DFT results

At the r2SCAN level, Bi1 In2 S6 Sb1 (Pmn21) (remark: without LO-TO splitting) shows an ω_max(Γ) of 323 1/cm.
According to PBEsol, C2 Si1 Zr1 (Cm) (remark: without LO-TO splitting) has an ω_max(Γ) of 854 1/cm.
At the PBEsol level, Ru2 Si1 (Fm-3m) (P = 8 GPa) (remark: without LO-TO splitting) shows an ω_max(Γ) of 427 1/cm.
According to MACE-MPA-0 (machine-learned potential), Ga1 Se2 Y1 (Pm) (remark: without LO-TO splitting) has an ω_max(Γ) of 207 1/cm.
In the lab, unstrained SiC (3C (zinc blende), F-43m) shows a highest zone-centre phonon of 797.5 cm⁻¹ (292 K, FTIR reflectance). At the PBEsol level, 2H-SiC (P63mc) (+1.2% shear strain between [11-20] and [1-100]) (remark: without LO-TO splitting) shows an ω_max(Γ) of 828 1/cm.
At the r2SCAN level, Ir3 Nb2 (Immm) (remark: without LO-TO splitting) shows an ω_max(Γ) of 236 1/cm.
At the PET-MAD-S 1.6 (machine-learned potential) level, In1 Lu1 N1 Sc2 (P4/mmm) (remark: without LO-TO splitting) shows an ω_max(Γ) of 432 1/cm.
According to PBEsol, Ba3SiO5 (I4/mcm) (remark: without LO-TO splitting) has an ω_max(Γ) of 878 1/cm.
According to WC, Rh1 Sn2 (I4/mcm) (+3% biaxial strain parallel to (110)) (remark: without LO-TO splitting) has an ω_max(Γ) of 195 1/cm.
According to PBEsol, B2 MnPd (Pm-3m) (+1.8% shear strain between [110] and [001]) (remark: not the ground state; without LO-TO splitting) has an ω_max(Γ) of 218 1/cm.
According to r2SCAN, Al5 As1 In1 Sb5 (P3m1) (-1.5% biaxial strain parallel to (11-20)) (remark: without LO-TO splitting) has an ω_max(Γ) of 370 1/cm.
At the HSE06 level, At1 Cl2 Li3 (Imm2) (remark: without LO-TO splitting) shows an ω_max(Γ) of 371 1/cm.